| Formula | Symmetry | Case | Theory | Remark | Result | observed |
|---|---|---|---|---|---|---|
| BaSrPtO3 | C2/m | Se substituting for O (site 2 of 3), 1 in 18 | CAM-B3LYP | doubtful: the cell isn't fully relaxed | computed widest DOS gap near the Fermi level E_F 4.854 eV; computed gap between the highest occupied and lowest unoccupied levels 4.854 eV | - |
| chalcopyrite-type CuPN₂ | - | In incorporated on the Cu sublattice, 12.5% In | PBE0 | - | computed widest DOS gap near the Fermi level E_F 1.700 eV; computed gap between the highest occupied and lowest unoccupied levels 1.432 eV | - |
| ZnSnSb2 | I-42d | Si substituting for Sn, 1 in 8 | r2SCAN+D3(BJ) | - | computed widest DOS gap near the Fermi level E_F 0.292 eV; computed gap between the highest occupied and lowest unoccupied levels 0.292 eV | undoped ZnSnSb2 (I-42d): band gap = 0.4 eV |
| chalcopyrite CuAlSe₂ | No. 122 | - | HISS | - | computed widest DOS gap near the Fermi level E_F 2.923 eV; computed gap between the highest occupied and lowest unoccupied levels 2.923 eV | band gap = 2.67 eV (chalcopyrite) |
| γ-CaSO₄ | No. 181 | Ta incorporated on the S sublattice, 1 in 6 | AM05 | - | computed widest DOS gap near the Fermi level E_F 5.383 eV; computed gap between the highest occupied and lowest unoccupied levels 0.000 eV | - |
| B1 MgSe | - | P incorporated on the Mg sublattice, 1 in 16 | TPSS | - | computed widest DOS gap near the Fermi level E_F 1.129 eV; computed gap between the highest occupied and lowest unoccupied levels 0.633 eV | undoped MgSe (zincblende, F-43m): band gap = 4.0 eV |
| Rb₃OI | No. 194 | neutral missing I atom, 30-atom cell | DD-r2SCANH | - | computed widest DOS gap near the Fermi level E_F 1.348 eV; computed gap between the highest occupied and lowest unoccupied levels 1.319 eV; total magnetic moment per cell 1 μ_B; highest spin moment of any atom 0.006 μ_B | - |
| Y₂C₃N₆ | No. 167 | - | B3LYP | - | computed widest DOS gap near the Fermi level E_F 5.545 eV; computed gap between the highest occupied and lowest unoccupied levels 5.545 eV | - |
| SrGe₂I₆ | - | atomically thin sheet | HSE12s | - | computed widest DOS gap near the Fermi level E_F 3.018 eV; computed gap between the highest occupied and lowest unoccupied levels 3.018 eV | - |
| CaY2ZrO6 | R3 | - | optB88-vdW | - | computed widest DOS gap near the Fermi level E_F 4.641 eV; computed gap between the highest occupied and lowest unoccupied levels 4.641 eV | - |
| Ba2YB2O6Cl | P21/m | neutral B vacancy (site 1 of 2), 48-atom cell | evGW0@r2SCAN | doubtful | computed widest DOS gap near the Fermi level E_F 3.272 eV | - |
| Sc₃InO₆ | No. 148 | Pb incorporated on the Sc sublattice (site 1 of 2), 1 in 12 | hybrid DFT (HSE06) | - | computed widest DOS gap near the Fermi level E_F 2.447 eV; computed gap between the highest occupied and lowest unoccupied levels 0.995 eV; total magnetic moment per cell 1 μ_B; highest spin moment of any atom 0.300 μ_B | - |
| ordered GeS₀.₅Se₁.₅ | No. 8 | - | DD-RSH-CAM+SOC | - | computed widest DOS gap near the Fermi level E_F 2.647 eV; computed gap between the highest occupied and lowest unoccupied levels 2.647 eV | - |
| ordered PbS₀.₇₅Se₀.₂₅ | No. 166 | Ga incorporated on the Pb sublattice (next to 6 S), 1 in 16 | vdW-DF | - | computed widest DOS gap near the Fermi level E_F 0.433 eV; computed gap between the highest occupied and lowest unoccupied levels 0.000 eV | - |
| GeAl₂O₄ | No. 40 | neutral missing Ge atom, 42-atom cell | SOGGA | doubtful: the run may have ended in a false, metastable or unconverged electronic or spin state | computed widest DOS gap near the Fermi level E_F 4.011 eV; computed gap between the highest occupied and lowest unoccupied levels 0.000 eV | - |
| scheelite-type ScVO4 | I41/a | Cr substituting for V, 1 in 4 | DFT (PBEsol) | - | computed widest DOS gap near the Fermi level E_F 1.490 eV; computed gap between the highest occupied and lowest unoccupied levels 0.082 eV | undoped ScVO4 (I41/amd): optical gap = 3.49 eV (77 K, lowest band of the luminescence excitation spectrum) |